Simulation summary

Hf2CuAl (Amm2) by PET-OMAD-S (machine-learned potential) (remark: without LO-TO splitting) -> highest-frequency Γ mode without LO–TO splitting 347 cm^-1
tetragonal SnAl4SiSe2 (I-4, no. 82) by AFQMC -> cohesive energy E_c 3.808 eV atom⁻¹
cubic Si (Ia-3, no. 206), external pressure of 4 GPa by DFT-PBEsol -> G_H 62.81 GPa, isotropic Young's modulus in the Voigt–Reuss–Hill (VRH) scheme 157.8 GPa, second-order elastic constant C11 196.3 GPa, second-order elastic constant C12 63.71 GPa, second-order elastic constant C44 60.59 GPa, Poisson's ratio (Hill) 0.256; vs measured: Si (Fd-3m) at ambient pressure: shear modulus 66.5 GPa, Young's modulus 160 GPa (300 K, nominal value), Poisson's ratio 0.23 (substrate)
orthorhombic ZnMg2O3 (Immm, no. 71), ε_[001] = -0.8%, uniaxial by DFT-PBEsol -> V/N 9 A^3/atom
trigonal ReNbSeTe3 (P3m1, no. 156) by DFT-HSE06 -> mean density of states in a window of roughly ±0.2 eV centred on E_F 0.377 states/eV per atom, largest atomic spin magnetic moment 0.834 Bohr magnetons
ZnS (P3m1), +2% biaxial strain in the (10-10) plane, other dimensions held by DFT-HSE06 (remark: without LO-TO splitting) -> highest-frequency Γ mode without LO–TO splitting 329 cm^-1; vs measured: unstrained ZnS (F-43m): highest zone-centre phonon 277 cm⁻¹ (Raman scattering at room temperature)
cubic CuRuP (F-43m, no. 216), lattice fixed to that of RuPdP by HSEsol -> mean density of states in a window of roughly ±0.2 eV centred on E_F 0.414 states/eV per atom, mean carrier speed at the Fermi energy 7.489 10⁵ m/s
trigonal HfCrAs2 (P-3m1, no. 164), -2% (0001) biaxial strain by DFT (LDA) -> mean density of states in a window of roughly ±0.4 eV centred on E_F 0.569 states/eV per atom, largest atomic spin magnetic moment 2.610 Bohr magnetons
orthorhombic In2Ag3Pd3Pt3Si (Cmm2, no. 35) by DFT-PBEsol -> ρ_calc 12.94 g cm⁻³, mean NN distance 2.623 angstrom, cell parameter a 4.582 angstrom, cell parameter along the b axis 14.00 angstrom, unit-cell edge length c 5.945 angstrom, average distance from the Si site to its 12 nearest neighbors 2.785 angstrom
TaNi2Cu (Pmmm) by DFT-HSE06 -> wavenumber of the lowest-lying optical phonon at the Brillouin zone centre (negative if imaginary) 104.1 cm^-1
monoclinic AgKO2 (C2/c, no. 15) by DFT-HSE06 -> cell parameter a 6.810 angstrom, cell parameter along the b axis 8.653 angstrom, unit-cell edge length c 5.785 angstrom, ρ_calc 3.699 g cm⁻³, mean NN distance 2.168 angstrom, β (conventional cell) 109.5 deg
monoclinic B2ClBr5 (Pm, no. 6), external pressure of 2 GPa by r2SCAN+D3(BJ) (remark: without LO-TO splitting) -> highest-frequency Γ mode without LO–TO splitting 895 cm^-1
orthorhombic CdCa3O4 (Pmmm, no. 47), -0.5% (001) biaxial strain by DFT-PBEsol (remark: without LO-TO splitting) -> highest-frequency Γ mode without LO–TO splitting 455 cm^-1
orthorhombic Pd2Ta (Immm, no. 71) by DFT (LDA) (remark: without LO-TO splitting) -> highest-frequency Γ mode without LO–TO splitting 218 cm^-1
monoclinic IrAl2 (C2/m, no. 12) by r2SCAN+SOC -> V/N 14 A^3/atom
tetragonal In3HfLi2 (P4/mmm, no. 123) by r2SCAN+SOC -> mean density of states in a window of roughly ±0.4 eV centred on E_F 0.365 states/eV per atom